DFT results

Crystal, Space group, Case, Theory, Cell volume per atom [Å^3/atom], observed
ReSTe, R3m, -, rVV10, 21.8, ReSTe (F-43m): volume = 21.19 Å³/atom (diffraction)
LaFeSi, P4/nmm, under uniaxial strain of +1% in the [110] direction, PBEsol, 19.2, -
RuCoNiAl6, P3m1, -, SevenNet-l3i5 (machine-learned potential), 15.5, -
HgS (mercury sulfide), P6_3mc, "initial symmetry P63mc, configuration 2", Stillinger-Weber (force field), 25.1, HgS (F-43m): volume = 25.05 Å³/atom (diffraction)